Calculated properties

With r2SCAN+U, we obtain for CrFe$_3$O$_6$ [R32, no. 155] an atomic volume of 10 Å^3/atom.
With r2SCAN+rVV10, we obtain for Ni5I2O12 [P1] an atomic volume of 11 Å^3/atom.
Calculations on Co3Be2P [P212121] (no spin) with DFT (r2SCAN) yield an atomic volume of 9 Å^3/atom.
In the lab, SrO2 (I4/mmm) shows a volume of 13.76 Å³/atom (diffraction). With hybrid DFT (HSE06), we obtain for strontium dioxide [C2/c, no. 15] an atomic volume of 15 Å^3/atom.